First-principles data

Within DFT (LDA), the tantalum silicide TaSi₂ (Cmcm) is found to have an electronic DOS in a window of about ±0.2 eV centered on the Fermi energy of 0.404 states/eV per atom. Cu7Si (Fm-3m) (-0.5% uniaxial strain along [110]) was studied in r²SCAN+rVV10, where its electronic DOS in a window of about ±0.2 eV centered on the Fermi energy equals 0.256 states/eV per atom, its total energy per atom referenced to zero strain equals 0.162 meV/atom and its uniaxial stress (tension positive) equals -0.948 GPa. Within AM05, Y5Te (P4/mmm) is found to have an electronic DOS in a window of about ±0.2 eV centered on the Fermi energy of 1.459 states/eV per atom. Within r²SCAN+rVV10+SOC, ZrPtS3Te (P3m1) (on the lattice of ZrHfS3Te) is found to have an electronic DOS in a window of about ±0.2 eV centered on the Fermi energy of 0.235 states/eV per atom. Y₂Zn₆Sn intermetallic (P3̄m1) was studied in BLYP, where its electronic DOS in a window of about ±0.2 eV centered on the Fermi energy equals 0.635 states/eV per atom. the copper manganese arsenide CuMnAs (P4/nmm) (-3% biaxial strain in the (001) plane) was studied in PBEsol+SOC (remark: not the ground state), where its electronic DOS in a window of about ±0.2 eV centered on the Fermi energy equals 0.672 states/eV per atom, its maximum atom-resolved spin moment equals 2.424 μ_B and its maximum absolute site-resolved orbital moment m_orb equals 0.013 μ_B. Experimentally, CuMnAs (tetragonal Cu2Sb type, P4/nmm) has an ordered moment of 3.6 μB (film, for Mn, 300 K, neutron diffraction). the titanium vanadium phosphide TiVP (Pmmn) was studied in rVV10, where its electronic DOS in a window of about ±0.2 eV centered on the Fermi energy equals 0.641 states/eV per atom. cubic FeBaO₃ (at 1.5 GPa) was studied in WC, where its electronic DOS in a window of about ±0.2 eV centered on the Fermi energy equals 0.218 states/eV per atom, its spin polarization near the Fermi level equals -17.78 % and its maximum atom-resolved spin moment equals 2.895 μ_B. Within r²SCAN-L, ε-Ti₂N (+1.5% uniaxial strain along [110]) is found to have an electronic DOS in a window of about ±0.2 eV centered on the Fermi energy of 0.494 states/eV per atom, a total energy per atom referenced to zero strain of 2.943 meV/atom and a uniaxial stress (tension positive) of 5.251 GPa. Within DFT (r2SCAN), the platinum selenide Pt₃Se₂ (R32) is found to have an electronic DOS in a window of about ±0.2 eV centered on the Fermi energy of 0.368 states/eV per atom, a Drude plasma energy ħω_p averaged over directions of 3.501 eV, a basal-plane Drude plasma energy ħω_p of 3.308 eV, a free-carrier plasma energy in the c direction of 3.858 eV, a direction-averaged ρλ of 19.64 10⁻¹⁶ Ω m² and a ρ0λ within the basal plane of 21.65 10⁻¹⁶ Ω m². Within r²SCAN+SOC, SrHg₃Ga intermetallic (I4mm) (-1.5% uniaxial strain along [100]) is found to have an electronic DOS in a window of about ±0.2 eV centered on the Fermi energy of 0.403 states/eV per atom. Within DFT (PBEsol), MnAg2AuS4 (I-42m) is found to have an electronic DOS in a window of about ±0.2 eV centered on the Fermi energy of 0.391 states/eV per atom, a spin polarization near the Fermi level of 65.13 % and a maximum atom-resolved spin moment of 1.973 μ_B.